Simulation summary

ZrIrLiAl in F-43m was studied in HSE06, where its theoretical band-gap energy equals 0.00 eV. Within r2SCAN+rVV10, Pb2SSe in #141 (at p = 1 GPa) is found to have a theoretical band-gap energy of 0.50 eV. In the lab, PbS0.5Se0.5 (alloy, Fm-3m) at ambient pressure shows a band gap of 0.33 eV (300 K). Within HSE06, In2RbSe4Tl in #187 is found to have a theoretical band-gap energy of 1.39 eV. Within WC, MgVGe in P4/nmm is found to have a theoretical band-gap energy of 0.00 eV. AlCaPdSi2 in #119 (+3.6% (100) biaxial strain) was studied in HSE06, where its theoretical band-gap energy equals 0.00 eV. Within LDA, AgI4In in #82 (at p = 3 GPa) is found to have a theoretical band-gap energy of 1.33 eV. C4Hf3Mo in #65 was studied in HSE06, where its theoretical band-gap energy equals 0.00 eV. α-Si3N4 in P31c (+4.5% biaxial strain in the (11-20) plane, other dimensions held) was studied in HSEsol, where its theoretical band-gap energy equals 5.60 eV. When unstrained Si3N4 (P31c) is measured, the optical gap is 5.6 eV (powder, diffuse reflectance edge). Within LDA (VWN), BeHg3TeS3 in R3m is found to have a theoretical band-gap energy of 0.25 eV. Rb3KN4F2 in Cm was studied in HSE06, where its theoretical band-gap energy equals 0.00 eV. GaO4ScZn in #160 was studied in r2SCAN+D3(BJ)-ATM, where its theoretical band-gap energy equals 2.94 eV. MoS3SnTe in #156 (at p = 4 GPa) was studied in LDA, where its theoretical band-gap energy equals 0.00 eV. Within DD-PBE0, wurtzite ZnO in P63mc (+4.5% shear strain between [0001] and [11-20]) is found to have a theoretical band-gap energy of 2.37 eV. When unstrained ZnO (wurtzite, P63mc) is measured, the band gap is 3.37 eV (bulk). Within r2SCAN, tetragonal hafnium dioxide (at p = 5 GPa) is found to have a theoretical band-gap energy of 5.29 eV. When HfO2 (phase not stated) is measured, the band gap is 6.0 eV (gate dielectric). Within HSE06, CdMg4S6Zn in #12 (at p = 10 GPa) is found to have a theoretical band-gap energy of 2.78 eV. In2Ga2As3Sb in Amm2 (on the lattice of In2Ga2P3Sb) was studied in PBEsol+D3(BJ), where its theoretical band-gap energy equals 0.00 eV. Ti2PdPtZn2In2 in P-4m2 was studied in r2SCAN, where its theoretical band-gap energy equals 0.00 eV. Within WC, InLaSrZn in #216 is found to have a theoretical band-gap energy of 0.00 eV. Within r2SCAN, Cu2LuTe4Y in #10 is found to have a theoretical band-gap energy of 0.51 eV. Within HSE06, Cs2NaIrO6 in Fm-3m is found to have a theoretical band-gap energy of 1.46 eV. CaIr2Zr2 in #139 (ε_biax = +3% in the (001) plane, all other strains zero) was studied in r2SCAN, where its theoretical band-gap energy equals 0.00 eV. Within HSE06, AlBa2Ge in #160 is found to have a theoretical band-gap energy of 0.00 eV. CdAlGaSe3Te in P1 (+1.5% biaxial strain in the (100) plane) was studied in HSE06, where its theoretical band-gap energy equals 2.47 eV. Na2RbSe4Ta in #121 was studied in evGW0@r2SCAN, where its theoretical band-gap energy equals 4.04 eV.